formula  symmetry  method  static dielectric constant  experiment
FeBaKO₃  Cmce, no. 64  r²SCAN+U and HSE06  14  -
RhNiF₄  P1̄, no. 2  r²SCAN+U and HSE06  6  -
In₂BiTe₄  P4/nnc, no. 126  r²SCAN and r²SCAN+rVV10  20  -
CuYSe₂  C2/m, no. 12  DFT-r2SCAN  14  -
Sc₂S₃ (scandium(III) sulfide)  C2/m, no. 12  DFT-r2SCAN  21  -
ThH₂S₃O₁₂  P1̄, no. 2  DFT-r2SCAN  8  -
Sn₂Hg₃Cs₂S₈  P1̄, no. 2  r²SCAN and r²SCAN+rVV10  11  -
LaPO4  P6222  DFT-r2SCAN  8  LaPO4 (P21/c): static permittivity 10.4 (polycrystal, microwave resonance)